Simulation summary

crystal; space group; system; method; remark; result; experimental value
Co9Mo; P-6m2, #187; (0001) in-plane biaxial strain of -1.6%; GGA-PBEsol; -; net magnetization 1.3 μB per atom; -
yttrium niobate; I-4m2, #119; under 12 GPa; PET-MAD-S 1.6+D3(BJ) (machine-learned potential); -; average volume per atom 14 Å³ per atom; YNbO4 (C2/c) at ambient pressure: volume = 12.36 Å³/atom (diffraction)
VMoS2Se2; P-6m2; -; PBE+D3(BJ); -; "theoretical density 5.612 g/cm3; average nearest-neighbour interatomic distance 2.436 Å; a-axis lattice constant 3.207 Å; lattice parameter c 12.26 Å; ⟨d⟩ from the V site to its 6 NNs 2.461 Å"; -
Al2GaInN4; P-42m, #111; under +6.75% shear between [110] and [001]; GW (G0W0 from PBE); -; calculated band gap 2.9 eV; -
Ti3ZrSi4; Pm, #6; -; GGA-PBEsol; doubtful: it includes the strain energy of another functional's geometry; E_form -0.9 eV atom⁻¹; -
ScBi2FeO6; R3; -1.5% uniaxial strain along [0001]; SCAN; not the ground state; largest local magnetic moment (spin contribution) 4.099 μ_B; -
α-Si3N4; P31c; +0.8% biaxial strain in the (10-10) plane; PET-OMat-S (machine-learned potential); -; average volume per atom 11 Å³ per atom; unstrained Si3N4 (P31c): volume = 10.49 Å³/atom (diffraction)
TiSiC2; P3m1; -; GGA-PBE; without LO-TO splitting; ω_max(Γ) 715 cm⁻¹; -
TbTe2; P4/nmm, #129; (001) in-plane biaxial strain of +1.5%; SevenNet-0 (machine-learned potential); -; "strain energy per atom 2.732 meV/atom; mean in-plane stress σ_∥ (positive = tensile) 1.043 GPa"; -
V2BaLi2O7; Cmcm, #63; -; r2SCAN meta-GGA; -; net magnetization 0.0 μB per atom; -
SnSi9; I-4m2; -; GGA-PBEsol; -; "theoretical density 2.897 g/cm3; average nearest-neighbour interatomic distance 2.383 Å; a-axis lattice constant 3.914 Å; lattice parameter c 27.79 Å; ⟨d⟩ from the Sn site to its 4 NNs 2.536 Å"; -
B2NSb; P-6m2, #187; -; DFT-LDA; -; average volume per atom 15 Å³ per atom; -
CoRu2Mn; P3m1, #156; -; PET-OMat-S (machine-learned potential); -; lowest optical-branch frequency at the BZ center (negative for an imaginary mode) 137.4 cm⁻¹; -
Ti2Ge; Fd-3m, #227; -; DFT-LDA; -; average volume per atom 17 Å³ per atom; -
Ga3In2Sc3; P-6m2, #187; under uniaxial strain of +1% in the [0001] direction; CHGNet 0.3.0 (machine-learned potential); -; average volume per atom 21 Å³ per atom; -
CdSnSiGeO7; P1; -2.4% uniaxial strain along [010]; r2SCAN meta-GGA; -; conduction-band effective mass 0.32 mₑ; -
L10 NiCu; P4/mmm, #123; under uniaxial strain of +3% in the [100] direction; MEAM (force field); -; "strain energy per atom 5.381 meV/atom; uniaxial stress σ (positive in tension) 4.770 GPa"; -
B20 PtAl; P213; -; EAM (force field); -; average volume per atom 15 Å³ per atom; -
Sn2NiPdAg4; P-4m2, #115; -; PET-OMat-S (machine-learned potential); doubtful: it relaxed to a cell whose proportions differ from the given one's by over 8%; "Hill shear modulus 15.83 GPa; Young's modulus (Voigt–Reuss–Hill average) 44.84 GPa; elastic constant C11 127.6 GPa; elastic constant C12 55.66 GPa; elastic constant C13 87.30 GPa; elastic constant C33 89.02 GPa"; -
Zn2SeTe; R3m, #160; (0001) in-plane biaxial strain of +1%; Stillinger-Weber (force field); -; lowest optical-branch frequency at the BZ center (negative for an imaginary mode) 76.05 cm⁻¹; -
AlGaNP; Pmm2, #25; under uniaxial strain of -0.5% in the [100] direction; MACE-MPA-0 (machine-learned potential); -; "strain energy per atom 0.132 meV/atom; uniaxial stress σ (positive in tension) -0.553 GPa"; -
Hf3SiO8; P-43m; -; GGA-PBE; -; "theoretical density 9.080 g/cm3; average nearest-neighbour interatomic distance 1.908 Å; a-axis lattice constant 5.020 Å; ⟨d⟩ from the Si site to its 4 NNs 1.689 Å"; -
SnGeS2Se2; P2/m, #10; -; r2SCAN+rVV10; -; calculated direct gap E_g,dir 0.910 eV; -
CoRh; R-3m, #166; -; GGA-PBEsol; -; "a-axis lattice constant 2.607 Å; lattice parameter c 12.51 Å; theoretical density 10.95 g/cm3; average nearest-neighbour interatomic distance 2.572 Å; distance from rhodium to the closest atom in its first coordination shell 2.572 Å; largest Rh–ligand distance in the first coordination shell 2.607 Å"; -